Computed values

Q: What does PBEsol give for a neutral aluminum antisite on the antimony site (AlSb) (site 2 of 3) in AlGa6As4Sb3 in Cm, no. 8 (42-atom cell, from the pure elements) (remark: doubtful)?
A: The E_form is 1.28 eV.

Q: What does PBEsol give for ZrIrAs in P-62m?
A: The V/N is 16.4 Å³/atom.

Q: What does LDA give for rock-salt BaO in Fm-3m?
A: The shear modulus (VRH average) is 39.63 GPa, the aggregate Young's modulus Y (VRH) is 103.1 GPa, the elastic stiffness constant C11 is 153.5 GPa, the elastic stiffness constant C12 is 52.56 GPa, the elastic stiffness constant C44 is 33.68 GPa and the Hill-averaged Poisson ratio is 0.301.
In the lab, it shows a shear modulus of 35.4 GPa, a C11 of 125.7 GPa (single crystal, 293 K, ultrasonic), a C12 of 50 GPa, a C44 of 34.4 GPa (rocksalt) and a Poisson's ratio of 0.256 (rock salt, single crystal, 298 K, Hill average from single-crystal constants, ultrasonic pulse).

Task: estimate the PBEsol result for Zn substituting for In (5-fold site) in BaIrPdIn2 in Cmme (1 in 12).
Answer: density of states N(E) averaged over approximately E_F ± 0.4 eV 0.522 states/eV per atom

Q: What does r2SCAN give for a (11-20)-oriented surface of Ga2ZnAu2La in P-3m1, no. 164 (8.8 Å film)?
A: The mean nearest-neighbour distance is 2.694 angstrom, the slab thickness d between the centres of the outermost atoms is 6.995 angstrom and the shortest nearest-neighbor distance is 2.542 angstrom.

Q: What does PBEsol give for a (11-20)-oriented surface of SrLiP in P63/mmc, no. 194 (8.7 Å film)?
A: The VBM depth below vacuum is 3.23 eV.

Task: estimate the r2SCAN+rVV10 result for the (100) surface of MgNiSi in P4/nmm (3.8 Å film).
Answer: density of states N(E) averaged over approximately E_F ± 0.2 eV 0.589 states/eV per atom

Task: estimate the OFR2 result for CrV7 in I4/mmm, no. 139 (remark: doubtful: it includes the strain energy of another functional's geometry).
Answer: ΔH_f -0.01 eV/atom

Q: What does r2SCAN give for a (10-10)-oriented surface of AlAgSe2 in R-3m, no. 166 (5.4 Å film)?
A: The E_surf is 0.77 J m-2.

Q: What does PBEsol give for a (10-11)-oriented surface of SnMn in P6/mmm, no. 191 (10.6 Å film)?
A: The density of states N(E) averaged over approximately E_F ± 0.2 eV is 0.710 states/eV per atom, the spin polarization near E_F is -36.14 % and the maximum local spin moment is 3.358 Bohr magnetons.

Q: What does HISS give for the neutral phosphorus vacancy (VP) in Co2YP2 in P-3m1, no. 164 (30-atom cell)?
A: The density of states N(E) averaged over approximately E_F ± 0.4 eV is 0.411 states/eV per atom.

Task: estimate the EAM (force field) result for PdCo3 in I4/mmm, no. 139.
Answer: elastic stiffness constant C44 87.43 GPa and Hill-averaged Poisson ratio 0.356

Q: What does PBEsol give for O substituting for N in Sc4N2Se3 in C2/m (1 in 6)?
A: The substitutional energy is -2.89 eV.

Task: estimate the HSE12s result for Mn substituting for Ti in TiAl2 in P63/mmc (1 in 12) (remark: doubtful: the cells may be in different spin or electronic states, so their differences needn't come from the stated change).
Answer: density of states N(E) averaged over approximately E_F ± 0.4 eV 0.225 states/eV per atom

Task: estimate the HSE06 result for TiIn2CaO6 in R3, no. 146.
Answer: computed maximum bandgap in the neighbourhood of the Fermi energy 4.305 eV and computed energy gap between occupied and unoccupied states 4.305 eV

Task: estimate the WC result for mercury at the aluminum position (HgAl) in normal spinel Al2MgO4 (1 in 16) (remark: doubtful: it includes the strain energy of another functional's geometry).
Answer: substitutional energy 8.78 eV

Task: estimate the PBEsol result for the (100) surface of Mg2Cd3Se2Te3 in I-4m2 (4.5 Å film).
Answer: VBM depth below vacuum 5.67 eV

Task: estimate the PBEsol+DMFT result for FeMnSi2 in P4/mmm, no. 123.
Answer: maximum PM-phase persistent d-shell moment 0.332 Bohr magnetons and largest instantaneous d-shell magnetic moment 1.780 Bohr magnetons

Q: What does r2SCAN give for the (110) surface of YZn4Ga2 in Cmmm (11.6 Å film)?
A: The work function φ is 4.49 eV.

Q: What does LDA give for the (001) surface of CaMg4Ag2 in P42/mnm (4.5 Å film) (remark: doubtful: it includes the strain energy of another functional's geometry)?
A: The E_surf is 1.03 J m-2.

Q: What does BEEF-vdW give for the neutral cobalt vacancy (VCo) in AlCo2Ge2 in P-3m1, no. 164 (30-atom cell, from the pure elements) (remark: doubtful: it includes the strain energy of another functional's geometry)?
A: The E_form is 0.68 eV.

Q: What does r2SCAN give for the (100) surface of Y2Sb in I4/mmm (6.6 Å film)?
A: The density of states N(E) averaged over approximately E_F ± 0.2 eV is 1.150 states/eV per atom.

Q: What does AM05 give for the neutral silver vacancy (VAg) (site 1 of 3) in ordered BaAg2Ga1.5Al0.5 in C222, no. 21 (30-atom cell)?
A: The density of states N(E) averaged over approximately E_F ± 0.4 eV is 0.592 states/eV per atom.

Task: estimate the PET-OMAD-S (machine-learned potential) result for a (001)-oriented surface of AgBO2 in C2/c, no. 15 (11.4 Å film).
Answer: E_surf 0.67 J m-2